DFT results

| compound | space group | case | method | remark | result | experiment |
|---|---|---|---|---|---|---|
| Al7 As2 P3 Sb2 | R3m | - | WC | - | heat of formation -0.38 eV atom⁻¹ | - |
| La2O3 (lanthanum oxide) | P6/mmm | (0001)-plane biaxial strain: -2% | r2SCAN | - | cell volume per atom 22.1 Å³ per atom | unstrained La2O3 (Ia-3): volume 18.62 Å³/atom (diffraction) |
| Re1 S1 Te1 | R3m | - | LDA | - | C13 41.05 GPa; C33 75.14 GPa; C44 10.19 GPa; VRH Poisson's ratio 0.326 | - |
| Mo1 Se4 Zr1 | P2/m | - | rev-vdW-DF2 | - | average of the 3 shortest interatomic distances from the Se site 2.626 Å | - |
| rutile-type silica | - | - | PBEsol | - | orientationally averaged effective hole mass (harmonic average) 1.240 mₑ | - |
| ScTaO4 (scandium tantalate) | Pnc2 | -0.8% [001] uniaxial strain | MACE-MPA-0 (machine-learned potential) | - | strain-induced change in total energy 0.382 meV atom⁻¹; uniaxial stress (tension positive) -1.278 GPa | - |
| ordered Zr0.5Ti0.5Cl4 | P2 | - | PBE+D3(BJ) | doubtful | effective mass of electrons 5.62 mₑ | - |
| AgSbS2 (silver antimony sulfide) | R3m | - | PBE | - | θ_D^el 202.8 K | - |